Compound  Space group  Case  Theory  Remark  Result  measured
cubic zinc sulfide  -  -  PET-OMAD-S (machine-learned potential)  -  modulus of rigidity (Hill average) 33.25 GPa; E_Hill 87.01 GPa; C11 102.4 GPa; C12 62.40 GPa; C44 46.74 GPa; Poisson's ratio (Hill) 0.308  shear modulus = 31.2 GPa (β), Young's modulus = 75 GPa (zincblende), C11 = 107.9 GPa (cubic, single crystal, 298 K), C12 = 62.7 GPa (zinc blende), C44 = 44.6 GPa (sphalerite, single crystal, 298 K), Poisson's ratio = 0.29 (sphalerite, CVD material)
cubic boron arsenide  -  +3% (001) biaxial strain  GFN1-xTB (tight binding)  -  V/N 14 Å³/atom  unstrained BAs (F-43m): volume = 13.63 Å³/atom (diffraction)
B2 WMo  Pm-3m  -  r2SCAN  -  V/N 16 Å³/atom  -
BaMg₂As₂ (barium magnesium arsenide)  P-3m1, #164  fixed BaMg₂Sb₂ cell  PBE+D3(BJ)  -  m_e* 0.09 m_e  -
Mg₃S₂Se  I-4m2, #119  -  PBEsol  without LO-TO splitting  highest Γ-point phonon frequency 367 1/cm  -
boron phosphide  Fm-3m, #225  -  PBEsol  -  formation energy 0.5 eV per atom  BP (cubic, F-43m): formation enthalpy = -115.5 kJ/mol (298 K)
Ca₂PI  R-3m, #166  -  r2SCAN+D4  -  computed smallest direct gap 2.225 eV  -
RbYS₂ (rubidium yttrium sulfide)  R-3m, #166  -0.8% (0001) biaxial strain  HSE06@PBE  -  computed smallest direct gap 3.999 eV  -
barium nitride hydride  R-3m, #166  +1% biaxial (0001) strain at constant perpendicular cell length  HSE06@PBE  -  computed E_gap 2.0 eV  -
VAlB  Cmcm  on the lattice of MoAlB  LDA  -  density of states within about 0.2 eV of the Fermi energy 0.586 states/eV per atom  -
MgZn₂O₃ (magnesium zinc oxide)  I-4m2, #119  +3% uniaxial strain parallel to [001]  PBEsol on HSE06 bands + SOC  -  electron mobility (directional average, 300 K) 211.5 cm²/(V s); μ_n (∥ stress, 300 K) 213.6 cm²/(V s); μ_n (⊥ stress, avg., 300 K) 210.5 cm²/(V s)  -
rock salt titanium carbide  -  -  PBEsol  -  density of states within about 0.4 eV of the Fermi energy 0.163 states/eV per atom; ħω_p (directional average) 3.610 eV; direction-averaged ρλ 23.39 10⁻¹⁶ Ω m²  -
rock salt silver bromide  Fm-3m, #225  -  rSCAN  -  computed E_gap 1.2 eV  band gap = 2.7 eV (rock-salt)
NaZnN (sodium zinc nitride)  F-43m, #216  -  PBEsol  -  formation energy 0.2 eV per atom  -
Ti4CN3  Pm-3m  -  PET-OMAD-S (machine-learned potential)  -  modulus of rigidity (Hill average) 182.0 GPa; E_Hill 448.9 GPa; C11 587.3 GPa; C12 126.7 GPa; C44 155.4 GPa; Poisson's ratio (Hill) 0.233  -
chalcopyrite-type LiPN₂  -  +1% uniaxial strain parallel to [100]  HSE06@PBE  -  computed E_gap 5.1 eV  -
gold(I) sulfide  Pn-3m, #224  under 2 GPa pressure  rSCAN  -  hole effective mass (harmonic mean over directions) 0.453 m_e  -
hcp thallium  -  under 1 GPa pressure  PBEsol  -  C13 35.22 GPa; C33 69.70 GPa; C44 10.57 GPa; Poisson's ratio (Hill) 0.423; polycrystalline longitudinal elastic wave velocity v_l 2.052 km s⁻¹; transverse elastic wave velocity in the polycrystal 0.750 km s⁻¹  Tl (P63/mmc) at ambient pressure: transverse speed of sound = 480 m/s; Tl (hcp, P63/mmc) at ambient pressure: longitudinal speed of sound = 1630 m/s; Tl (hexagonal, P63/mmc) at ambient pressure: C33 = 54.9 GPa (single crystal, 298 K); Tl (α-Tl, hcp, P63/mmc) at ambient pressure: C13 = 29.9 GPa, C44 = 7.2 GPa, Poisson's ratio = 0.45
YAlNAs  P3m1, #156  -  MACE-MPA-0 (machine-learned potential)  without LO-TO splitting  highest Γ-point phonon frequency 587 1/cm  -
SrSn₂Si₂ (strontium tin silicide)  P-3m1, #164  -  PBE  -  density of states within about 0.2 eV of the Fermi energy 0.258 states/eV per atom  -
hcp Mg  P63/mmc  -  PBEsol  -  θ_D from the mean sound velocity 392.7 K  Debye temperature = 400 K (compiled low-temperature limit)
ScInN₂ (scandium indium nitride)  R3m, #160  under 5 GPa pressure  PBEsol  -  m_e* 0.21 m_e  -
zinc blende gallium antimonide  F-43m, #216  under 0.5 GPa pressure  LDA  -  V/N 28 Å³/atom  -
loellingite iron diarsenide  -  under 20 GPa pressure  HSE06  -  computed smallest direct gap 1.695 eV  -
2H-tin disulfide  P-3m1, #164  -2% (0001) biaxial strain  PBEsol on HSE06 bands + SOC  -  electron mobility (directional average, 300 K) 75.58 cm²/(V s); average electron mobility in the strained plane at 300 K 83.41 cm²/(V s); μ_e at 300 K (⊥ strained plane) 59.91 cm²/(V s); Tr(μ_h)/3 at T = 300 K 28.54 cm²/(V s); ⟨μ_h⟩ in the strained plane (300 K) 37.24 cm²/(V s); hole drift mobility perpendicular to the plane of strain (T = 300 K) 11.14 cm²/(V s)  unstrained SnS2 (P-3m1): electron mobility = 50 cm²/(V s) (single crystal)
Na₄HI₃  Pm-3m, #221  -  MS2  doubtful: the cell and its end members may not have kept one structure  energy relative to the composition-weighted average of NaI and NaH in their Fm-3m forms 118.4 meV/atom  -
La4AsP3  Pm-3m  -  PET-OMAD-S (machine-learned potential)  -  modulus of rigidity (Hill average) 17.72 GPa; E_Hill 48.44 GPa; highest Γ-point phonon frequency of the simulation cell 154.6 1/cm; energy relative to the composition-weighted average of LaP and LaAs in their Fm-3m forms 3.179 meV/atom; Poisson's ratio (Hill) 0.367; polycrystalline longitudinal elastic wave velocity v_l 3.928 km s⁻¹  -
Al-Cu compound AlCu  Pmma, #51  -  PBEsol  -  density of states within about 0.2 eV of the Fermi energy 0.197 states/eV per atom; ħω_p (directional average) 5.807 eV; direction-averaged ρλ 15.03 10⁻¹⁶ Ω m²  -
TaWGe₄ (tantalum tungsten germanide)  P4/mmm, #123  fixed TaWSi₄ cell  r2SCAN  -  computed E_gap 0.0 eV  -
Zr2CP  P-3m1  -  r2SCAN  -  V/N 16 Å³/atom  -
MoWC₂ (molybdenum tungsten carbide)  R-3m, #166  -  WC  -  density of states within about 0.2 eV of the Fermi energy 0.575 states/eV per atom; mean Fermi speed 6.180 10⁵ m/s  -
TaNb₂B₆ (tantalum niobium boride)  R-3m, #166  -  PBE  -  formation energy -0.7 eV per atom  -